Simulation summary

## Sn2Ge3C5Si2 (space group No. 1)
r2SCAN meta-GGA results
atomic volume: 15 Å³ per atom

## Si2GeSn (space group R3m), +2.4% biaxial strain in the (0001) plane
DFT (PBEsol) results
atomic volume: 25 Å³ per atom

## ordered AgIn0.5Ga0.5Se2 (space group No. 121)
DFT-LDA results
atomic volume: 25 Å³ per atom

## InAuZr (space group No. 216)
DFT (PBEsol) results
atomic volume: 22 Å³ per atom

## ordered Cd0.25Zn0.75Se0.25Te0.75 (space group No. 160), at 2 GPa
DFT (PBEsol) results
atomic volume: 27 Å³ per atom

## InSrNaF6 (space group No. 149), at 2.5 GPa
DFT (PBEsol) results
atomic volume: 15 Å³ per atom

## Zr3TaCN3 (space group No. 99)
PET-OMat-S (machine-learned potential) results
atomic volume: 12 Å³ per atom

## NiFe7 (space group No. 229)
HSE06 hybrid DFT results
atomic volume: 12 Å³ per atom

## AuCdSr2 (space group No. 38)
WC results
atomic volume: 31 Å³ per atom

## ordered Sn0.125Ge0.125Si0.75 (space group No. 8)
r2SCAN meta-GGA results
atomic volume: 22 Å³ per atom

## BiNiIn (space group No. 216)
r2SCAN meta-GGA results
atomic volume: 22 Å³ per atom

## FeIrSrB2 (space group No. 119)
r2SCAN meta-GGA results
atomic volume: 15 Å³ per atom

## Mo3Ta5 (space group No. 123)
DFT (PBEsol) results
atomic volume: 17 Å³ per atom

## AgHg2TlSe2S2 (space group Cm)
r2SCAN meta-GGA results
atomic volume: 28 Å³ per atom

## Pt2Si (space group I4/mmm)
DFT-LDA results
atomic volume: 14 Å³ per atom
experiment: volume = 15.49 Å³/atom (diffraction)

## BTe (space group No. 164)
rVV10 results
atomic volume: 22 Å³ per atom

## TiReS2Te2 (space group P3m1)
rVV10 results
atomic volume: 23 Å³ per atom

## TaKO3 (space group No. 148)
r2SCAN meta-GGA results
atomic volume: 15 Å³ per atom
experiment: TaKO3 (Pm-3m): volume = 12.69 Å³/atom (298 K, diffraction)

## Pt2CuRu3Zr3Sc3 (space group No. 44)
r2SCAN meta-GGA results
atomic volume: 17 Å³ per atom

## Ga2CuAsS2 (space group No. 119), ε_[100] = -1%, uniaxial
HISS results
atomic volume: 20 Å³ per atom

## ScAs3Se6 (space group No. 160)
DFT-LDA results
atomic volume: 22 Å³ per atom

## α-GaAgO2, ε_[11-20] = -1%, uniaxial
r2SCAN meta-GGA results
atomic volume: 12 Å³ per atom
experiment: unstrained GaAgO2 (Pna21): volume = 13.59 Å³/atom (293 K, diffraction)

## Lu2BaAs2 (space group No. 139)
HSE06 hybrid DFT results
atomic volume: 30 Å³ per atom

## PtY2N2 (space group No. 139)
MACE-MPA-0 (machine-learned potential) results
atomic volume: 15 Å³ per atom